## Ba2MgTeO6 (Fm-3m)
r2SCAN+rVV10 results
volume per atom: 13 Å^3/atom

## Al₅Sc₃O₁₂ (Ia3̄d)
r²SCAN results
volume per atom: 10 Å^3/atom

## Cu2ZnSnS4 (I-42m)
r2SCANh results
volume per atom: 20 Å^3/atom
experiment: Cu2ZnSnS4 (I-4): volume 20.02 Å³/atom (293 K, diffraction)

## MnCd₇Ag₁₆Si₈O₃₂ (P1)
r²SCAN results
crystallographic density Dx: 6.45 g cm⁻³
E_compound − E_competing phases: 88 meV per atom
cohesive energy: 4.38 eV/atom

## Ca2Pd3Ge (R-3m), (10-11) surface
r²SCAN results
adsorption energy of intact N₂ (r²SCAN): -0.81 eV

## Ga₃Y₂Ge (Pmm2)
r2SCAN+rVV10 results
enthalpy of formation: -0.8 eV/atom

## ZnCdGe₂Sb₄ (I4̄)
HSE06 results
calculated energy gap: 0.2 eV

## Ga₃ScO₆ (R3)
r2SCAN+U results
enthalpy of formation: -2.6 eV/atom

## SmNdS₃ (Pnma)
HSE06 results
remark: 4f moments left out
net magnetic moment μ: 0.0 μB per atom

## MgCu₂SiSe₄ (Pmn2₁)
the study of doping limits (r2SCAN, against HSE06's band edges) results
depth of the n-type pinning level below the bottom of the conduction band: 1.26 eV
p-type pinning energy relative to the VBM: 0.09 eV

## Ta₃Ge (P4₂/n), Hᵢ
r²SCAN results
single-atom hydrogen binding energy in the host: 0.41 eV
V(host + one H atom) − V(host): 2.0 Å3
net cell magnetic moment change ΔM for one added H atom: 0.00 μ_B

## In₈Ag₈Te₁₅Br (C2)
HSEsol results
calculated energy gap: 0.0 eV

## Zr₁₆H (P3m1), treated as non-magnetic
r²SCAN results
volume per atom: 22 Å^3/atom

## Ir₂Zr₃Er (Fd3̄m)
r²SCAN results
modulus of rigidity: 30 GPa
Young's modulus (Y): 84 GPa

## gadolinium pyrosilicate (P1̄)
HSE06 results
calculated smallest direct band-gap energy Eg,dir: 6.50 eV

## GaBi₃O₆ (Cmc2₁)
r2SCAN+rVV10 results
volume per atom: 15 Å^3/atom